With a Pourbaix diagram (r2SCAN+rVV10, with tabulated energies of ions and oxides), we obtain for hexagonal pentatitanium trisilicide (pH: 7) a ΔG_pbx (pH 7, 1.23 V) of 8.32 eV atom⁻¹, a fraction of atoms, not counting oxygen and hydrogen, that pass into solution or the gas phase at pH 7 and a potential of 1.23 V of 38 % and a PBR based on oxygen-containing solid products (pH 7, 1.23 V) of 1.3. Calculations on the Zr2NiAl3(21-31) surface (space group R-3m, #166) with r2SCAN+rVV10 yield a vacuum work function of 3.92 eV. With the study of adsorption in HSE06+D4 (starting from r2SCAN's structures), we obtain for the Y3MoO6(0001) surface (space group R-3, #148) a H adsorption energy (HSE06+D4) of -0.91 eV. Calculations on the (110) surface of Fe4GaAl3 (space group I4/mmm) with r²SCAN yield a γ_surf of 1.62 J/m². Calculations on Hg8Zn7CrO16 (space group R-3m) with r2SCANh (remark: the magnetic order is undecided) yield a site magnetic moment (max.) of 2.48 μB, a magnetization of 0.00 T and a magnetic energy difference ΔE = E_other − E_FM (lowest-energy other order) of 6 meV per magnetic atom. With r²SCAN, we obtain for the F interstitial in HgSb2 (space group P-3m1, #164) a binding energy of a single interstitial F atom of 2.32 eV, a ΔV_rel(F_i) of 27.2 Å^3 and a total magnetic moment of the cell with one extra F atom relative to the pristine cell of 0.00 μB. Calculations on interstitial P in Mn4Ni15Ga (space group P4/mmm) with r²SCAN (remark: with the framework broken) yield a binding energy of a single interstitial P atom of -0.15 eV. Calculations on the HfVTc(301) surface (space group Imma, #74) with r²SCAN yield a vacuum work function of 3.73 eV. Calculations on the (01-12) surface of CaSn(BO3)2 (space group R-3) with r²SCAN yield a γ_surf of 0.94 J/m². Calculations on Ba24Ge7WO40 (space group I-4m2, #119) with r2SCANh (remark: the magnetic order is undecided) yield a magnetization M of 0.03 μB per atom. With HSE06, we obtain for Ba4H6O (space group P63mc, #186) (wavelength: 589) a 589 nm refractive index calculated with the HSE06 hybrid functional of 1.92 and an optical birefringence at a wavelength of 589 nm based on the HSE06 electronic structure of 0.015. When LiCu2Si (Fm-3m) is measured, the volume is 12.04 Å³/atom (diffraction). With LDA, we obtain for LiCu2Si (space group Fm-3m, #225) (compare: mixture) a LDA equilibrium volume of 11.04 Å^3/atom and an E_form calculated within the LDA of -0.275 eV atom⁻¹. Calculations on BaSrSiS4 (space group P21/c, #14) with HSE06 yield a computed E_g (direct) of 4.13 eV and a computed E_g^SOC of 4.08 eV. Calculations on the TlCu4Te3(001) surface (space group Pmmm, #47) with r²SCAN yield a γ_surf of 0.01 J/m². Calculations on La2ZnO4 (space group Pnma, #62) with HSE06 yield an E_form of -2.93 eV atom⁻¹. With the study of adsorption in HSE06 (starting from r2SCAN's structures), we obtain for the alpha-PdSn2(102) surface a HSE06 adsorption energy of H of 0.23 eV, an E_ads of CO (HSE06) of -0.754 eV and a HSE06 adsorption energy of H relative to that of CO of 0.99 eV.